LDA predicts that rhombohedral Hf2Cr3CN4 (space group R-3m, no. 166) (in the Hf2Ti3CN4 lattice) has a density of states within about 0.2 eV of the Fermi level of 0.595 states/eV per atom, a spin polarisation near the Fermi level of 55.12 % and a largest spin moment on one atom of 2.639 μB.
Stillinger-Weber (force field) predicts that Hg6SeS2Te3 (space group P31m) (on the lattice of Cd6SeS2Te3) has a lowest optical phonon at the zone centre (negative if imaginary) of 43.66 cm⁻¹.
SCAN predicts that cubic Sr2CaMoO6 (space group Fm-3m, no. 225) (in the Ba2CaMoO6 lattice) has a computed band gap of 2.4 eV. Experimentally, unstrained Sr2CaMoO6 (P21/c) has a band gap of 2.7 eV (powder, diffuse reflectance).
PBEsol gives KLaSn2O6 (space group I-42m) a volume of 13 Å³/atom.
r2SCAN gives cotunnite HfO2 (space group Pnma, no. 62) (-0.75% biaxial strain parallel to (100)) an energy relative to the unstrained cell of 1.652 meV/atom and a mean in-plane stress, positive in tension of -3.402 GPa.
LDA (VWN) gives C15 TiCo2 a magnetic moment of 0.0 μB/atom.
PBEsol gives tetragonal Cs2SnGeBr6 (space group P4/m, no. 83) a lattice constant a of 7.915 Å, a lattice constant c of 5.641 Å, a density of 4.401 g/cm³, a mean distance to the nearest neighbour of 2.972 Å, a shortest distance from Br to its first shell of neighbours of 2.735 Å and a longest distance from Br to its first shell of neighbours of 2.886 Å.
HSE06@PBE predicts that Cs2FCl (space group R-3m) (+2.4% biaxial strain in the (0001) plane) has a computed smallest direct gap of 6.395 eV.